AgCu₃ [P2₁/m] by r2SCAN -> volume 13.0 Å³/atom
Ga₂Ni₄La₂Sr [C2/m] by r2SCAN -> volume 19.9 Å³/atom
K₂FeF₅·H₂O [C2/c] by r2SCAN+U -> volume 13.6 Å³/atom
Rb2HfBrCl5 [I4mm] by r2SCAN+rVV10 -> volume 28.9 Å³/atom
skutterudite Pt₄BaGe₁₂ by r2SCAN -> volume 19.5 Å³/atom
Hf4Pd2In5 [P2/m] by r2SCAN -> volume 20.9 Å³/atom
CoGa2 [P4/mmm] by r2SCAN -> volume 14.6 Å³/atom
KInC₂O₆ [R3̄] by r2SCAN -> volume 13.2 Å³/atom
InRb₅Br₆ [C2/m] by r2SCAN+rVV10 -> volume 39.3 Å³/atom
InCuCoTi [F4̄3m] by r2SCAN -> volume 14.6 Å³/atom
Ba₃Si₂N₂ [P2₁/m] by r2SCAN+rVV10 -> volume 25.1 Å³/atom
InPt₇Ho₁₂ [I4/mcm] by r2SCAN -> volume 23.6 Å³/atom [experiment: volume 23.37 Å³/atom (diffraction)]
VSrKF₆ [P3̄1c] by r2SCAN+U -> volume 17.2 Å³/atom
C₁₄H₂₀ClIrN₂S [P1̄] by r2SCAN+rVV10 -> volume 9.1 Å³/atom
Sn₁₂Au₄Sr [Im3̄] by r2SCAN -> volume 26.4 Å³/atom
AlGaMgGe [Pm] by r2SCAN -> volume 18.5 Å³/atom
TlRb₄SbCl₁₂ [P4/mmm] by r2SCAN+rVV10 -> volume 28.4 Å³/atom
TaCoSr₃O₇ [Aea2] by r2SCAN+U -> volume 13.5 Å³/atom
GaRh₅Mg₄ [P4/mmm] by r2SCAN -> volume 14.5 Å³/atom
CrMn2 [P-3m1] by r2SCAN -> volume 14.6 Å³/atom
Ca4Ga3Al [Pmm2] by r2SCAN -> volume 26.2 Å³/atom
WNb₂Ta₂Ti₄ [P1̄] by r2SCAN -> volume 17.3 Å³/atom
C₂₀H₂₈N₆O₆ [P1̄] by r2SCAN+rVV10 -> volume 8.4 Å³/atom
LiCl₂ [P1̄] by r2SCAN+rVV10 -> volume 20.8 Å³/atom
C2H5O5P [P212121] by r2SCAN+rVV10 -> volume 8.8 Å³/atom
C₁₀H₇N₃O₅Zn [Cc] by r2SCAN+rVV10 -> volume 9.4 Å³/atom
AuHgRb₂I₆ [C2/m] by r2SCAN+rVV10 -> volume 41.1 Å³/atom
Ga₂InPd₈ [C2/m] by r2SCAN -> volume 15.2 Å³/atom
CsAs2Te [P21/m] by r2SCAN+rVV10 -> volume 36.0 Å³/atom
C₁₂H₁₂CdN₄O₅S [P1̄] by r2SCAN+rVV10 -> volume 10.7 Å³/atom
Nb₂TiO₆ [C2] by r2SCAN+U -> volume 11.3 Å³/atom
Ti₄C₂S [Cmcm] by r2SCAN -> volume 12.3 Å³/atom